Computed values

With PBEsol, we obtain for YZn₂SbO₆ [#146] (remark: without LO-TO splitting) a highest phonon wavenumber at q = 0 (without LO–TO splitting) of 689 cm⁻¹.

When unstrained NbIr (P4/mmm) is measured, the volume is 15.66 Å³/atom (diffraction). Calculations on NbIr [#123] (+2% strain applied along the [001] axis) with SCAN yield a mean atomic volume of 15.6 Å³/atom.

Calculations on Au₈Li [#139] with MACE-MPA-0 (machine-learned potential) (remark: without LO-TO splitting) yield a highest phonon wavenumber at q = 0 (without LO–TO splitting) of 281 cm⁻¹.

With WC, we obtain for Y3As2Bi [P-3m1] (P3m1 order with 33% unlike pairs) (remark: doubtful: a label or description may not fit the structure that was computed) a D(E) averaged from about 0.4 eV below to about 0.4 eV above EF of 0.200 states/eV per atom.

Calculations on NdNiAl₂ [#63] (-1% strain applied along the [001] axis) with PBEsol yield a mean atomic volume of 18.2 Å³/atom.

Calculations on SiO₂ [#14] ((100) in-plane biaxial strain of -0.75%) with r2SCAN yield a harmonic mean of the directional hole effective masses of 2.481 m0, a strain energy Es of -0.028 meV atom⁻¹ and a mean biaxial stress (tension positive) of -0.277 GPa.

With HSE06+D3, we obtain for C₁₂H₁₂N₂S₂ [#2] (at 3 gigapascals) a calculated energy gap of 3.18 eV.

Experiment gives NbC (Fm-3m) a volume of 11.16 Å³/atom (diffraction). Calculations on rock-salt NbC [Fm-3m] with MEAM (force field) yield a mean atomic volume of 11.9 Å³/atom.

With GAM, we obtain for Ga₇NAs₆ [#160] (remark: doubtful: it includes the strain energy of another functional's geometry) a formation energy of -0.13 eV atom⁻¹.

With r2SCAN, we obtain for Sr₂HfTiO₆ [#123] (at 7.5 gigapascals) an energy at which optical absorption first reaches 10 per micrometre of 3.725 eV, an optical reflectance for 589 nm light of 15.02 %, a 589 nm refractive index of 2.265, an extinction coefficient κ (λ = 589 nm) of 0.000, a 193 nm refractive index of 2.268 and an extinction coefficient κ (λ = 193 nm) of 0.603.

With GFN1-xTB (tight binding), we obtain for ZrNb3Se8 [R-3m] (-1.2% biaxial strain in the (0001) plane) (remark: doubtful: it relaxed to a cell whose proportions differ from the given one's by over 8%) a calculated energy gap of 0.00 eV.

Calculations on Cu2HgSnTe4 [I-42m] (+1.5% biaxial strain in the (100) plane) with PBEsol yield a strain energy Es of 2.179 meV atom⁻¹ and a mean biaxial stress (tension positive) of 0.809 GPa.